formula	symmetry	functional	shear modulus (isotropic average) [GPa]	orientation-averaged Young's modulus [GPa]	Poisson's ratio (polycrystalline average)	elastic constant C11 [GPa]	elastic constant C12 [GPa]	elastic constant C13 [GPa]	experimental value
Ca3Al2Si3O12	Ia-3d	r2SCAN0	115	283	0.237	343	98.0	98.0	shear modulus 107 GPa (grossular garnet), Poisson's ratio 0.24 (grossular, isotropic mean value for mineral), C11 322 GPa (295 K, Brillouin scattering), C12 91 GPa (295 K, Brillouin scattering)
Er	P63/mmc	optB88-vdW	29.2	72.4	0.240	83.0	25.5	27.0	shear modulus 29.6 GPa (low reliability), Young's modulus 69.9 GPa (hcp, 298 K), Poisson's ratio 0.238 (derived from other measured elastic data), C11 84.1 GPa (295 K, measured values compiled by Hearmon), C12 29.4 GPa (hexagonal, single crystal, 298 K), C13 22.6 GPa (hexagonal, single crystal, 298 K)
layered perovskite distrontium ruthenate	-	AM05	66.1	172	0.304	250	145	73.9	shear modulus 66.79 GPa (single crystal, 295 K), C11 232 GPa (single crystal, 300 K, resonant ultrasound spectroscopy), C12 128 GPa (single crystal, 4 K, pulse-echo ultrasound), C13 85 GPa (tetragonal layered perovskite, single crystal, 4 K, resonant ultrasound spectroscopy)
GaP (gallium(III) phosphide)	-	optB88-vdW	50.7	124	0.227	124	52.2	52.2	shear modulus 55.3 GPa (isotropic average of measured elastic constants), Young's modulus 142 GPa, Poisson's ratio 0.31 (single crystal), C11 140 GPa, C12 62.53 GPa (single crystal, 300 K)
β-silver(I) iodide	-	B3LYP	6.31	17.3	0.368	30.5	18.6	15.7	shear modulus 4.39 GPa (wurtzite, 298 K, Hill average of measured single-crystal constants, ultrasonic pulse), Young's modulus 12 GPa (β), Poisson's ratio 0.4 (β), C11 29.3 GPa (295 K), C12 21.3 GPa (295 K), C13 19.6 GPa (β, single crystal, 298 K, constant electric field)
W	Im-3m	PBE	150	387	0.289	520	198	198	shear modulus 150 GPa (soft), Young's modulus 410 GPa (wire), Poisson's ratio 0.28 (bcc), C11 501 GPa (cubic, single crystal, 293 K), C12 204.4 GPa (single crystal, 300 K)
BaB₆ (barium hexaboride)	#221	PBE+D3	137	316	0.152	402	26.4	26.4	Young's modulus 385.4 GPa (293 K)
zircon-type LuPO4	I41/amd	HSE06	72.7	188	0.295	281	30.5	103	shear modulus 73.3 GPa (Hill average of elastic constants measured by Brillouin scattering), Young's modulus 192.1 GPa (Hill average of elastic constants measured by Brillouin scattering), Poisson's ratio 0.31 (Hill average of elastic constants measured by Brillouin scattering), C11 320 GPa (Brillouin scattering), C12 36 GPa (Brillouin scattering), C13 115 GPa (Brillouin scattering)